First-principles data

[r²SCAN] Cr2TiN2 (C2/m), no spin: enthalpy of formation = -0.82 eV atom⁻¹
[r²SCAN] BaBeB4O8 (P21): average volume per atom = 9.0 A^3/atom
[r2SCAN+rVV10] Cr2InAs3 (Pmn21): maximum magnetic moment on an individual atom = 3.11 μ_B, magnetization = 0.00 T, absolute DOS spin polarization at EF = 0.00 %, magnetic energy difference ΔE = E_other − EFM (lowest-energy other order) = -120 meV per magnetic atom
[PBEsol+DMFT at 600 K with a fixed double counting] MoMn5C3 (Cm), double counting: fixed, bands: pbesol, kelvin: 600: relative DMFT spectral weight of the magnetic ions at the poorer gap edge (taken as 0 for no gap or a gap set by a wide band) = 0.00 %
[r²SCAN] Pt2IrO6 (Pmma), no spin: average volume per atom = 10.8 A^3/atom
[r2SCAN+rVV10] YCu5S4 (P21/c): enthalpy of formation = -0.74 eV atom⁻¹
[r²SCAN] hcp Fe (P63/mmc), (10-10) surface: work function Φ = 5.12 eV; vs lab value: Fe (Im-3m): work function = 4.4 eV (photoelectric)
[r²SCAN] MnNb4Te4 (P4/m): magnetic moment = 0.00 μB/atom
[PBEsol] ScFeC2 (P63/mmc): bulk elastic modulus = 198 GPa
[r²SCAN] BaCr2SnS5 (P21/c): average volume per atom = 25.1 A^3/atom
[HSE06] Cu2Mn3GaO8 (P43212): calculated direct band gap = 1.32 eV
[r²SCAN] ZnGa2TiO6 (P21/c): density = 5.36 g cm⁻³, energy relative to competing phases = 64 meV/atom, atomisation energy per atom = 5.23 eV atom⁻¹
[r²SCAN] BiGaO3 (Pm): density = 8.33 g cm⁻³, atomisation energy per atom = 4.40 eV atom⁻¹
[r²SCAN] YGa3Ge (P21/m): magnetic moment = 0.00 μB/atom
[a learned potential, on a structure that the potential relaxed and DFT didn't] ordered Cu2Cd0.5Zn0.5As (I4/mmm): volume after relaxation with a machine-learning interatomic potential instead of DFT = 15.83 A^3/atom, E_f (MLIP energy and geometry, not DFT-relaxed) = 0.207 eV atom⁻¹, ML-potential decomposition energy (negative if stable, structure relaxed by the potential and not by DFT) = 297 meV/atom
[r²SCAN] ordered NbMoMn4In0.5Al0.5Sn (P4/mmm): maximum magnetic moment on an individual atom = 3.51 μ_B, magnetization = 1.01 T, absolute DOS spin polarization at EF = 34 %, magnetic energy difference ΔE = E_other − EFM (lowest-energy other order) = 100 meV per magnetic atom
[HSE06] BiAlO4 (I41md): calculated direct band gap = 1.36 eV
[r²SCAN] GaNbWO6 (Cmmm), no spin: density = 7.49 g cm⁻³, atomisation energy per atom = 6.17 eV atom⁻¹
[r²SCAN] MnFe3B4 (Pm): maximum magnetic moment on an individual atom = 2.44 μ_B, magnetization = 1.52 T, absolute DOS spin polarization at EF = 22 %, magnetic energy difference ΔE = E_other − EFM (lowest-energy other order) = 10 meV per magnetic atom
[r²SCAN] YMo2N5 (P4/mmm): magnetic moment = 0.00 μB/atom
[r²SCAN] Zr3Nb2Ge3 (Cmcm): enthalpy of formation = -0.80 eV atom⁻¹
[HSE06] Ba3YWAs5 (P-1): calculated energy gap = 0.74 eV
[r²SCAN] HfVO4 (I41/a): maximum magnetic moment on an individual atom = 0.74 μ_B, magnetization = 0.18 T, magnetic energy difference ΔE = E_other − EFM (lowest-energy other order) = 1 meV per magnetic atom
[HSE06] ordered GeSe0.5S0.5 (P21/m): calculated direct band gap = 1.57 eV; vs lab value: GeSe0.5S0.5 (alloy, Pnma): smallest direct gap = 1.38 eV (polarised absorption and photoreflectance)
[r2SCAN+rVV10] Ag13Au3Te6S2 (R32), no spin: enthalpy of formation = -0.07 eV atom⁻¹
[r²SCAN] TbFe2SiC (C2/c) (remark: 4f moments left out): magnetic moment = 0.00 μB/atom
[HSE06] La12Cu5AlSi3Se9S19 (P1): calculated direct band gap = 2.63 eV
[r²SCAN] Lu3Ni3Bi4 (I-43d): enthalpy of formation = -0.52 eV atom⁻¹
[r²SCAN] Fe2Ga2Ge3 (I4/mmm): density = 7.39 g cm⁻³, energy relative to competing phases = 330 meV/atom, atomisation energy per atom = 3.54 eV atom⁻¹, Fermi-level density of states = 0.20 per eV per atom
[r²SCAN] FeTaO4 (Cm): density = 6.58 g cm⁻³, energy relative to competing phases = 154 meV/atom, atomisation energy per atom = 6.35 eV atom⁻¹
[r²SCAN] Ge3O5 (Pbca): enthalpy of formation = -1.67 eV atom⁻¹
[r2SCAN+DMFT at 600 K with a fixed double counting, paramagnetic] Cr3GeC (Cmcm), double counting: fixed, bands: r2scan, kelvin: 600: DMFT-calculated electronic gap of the paramagnet = 0.0 eV, largest persistent on-site moment along one axis in the paramagnetic DMFT solution = 1.00 μ_B, largest equal-time local moment along one axis in DMFT = 2.22 μ_B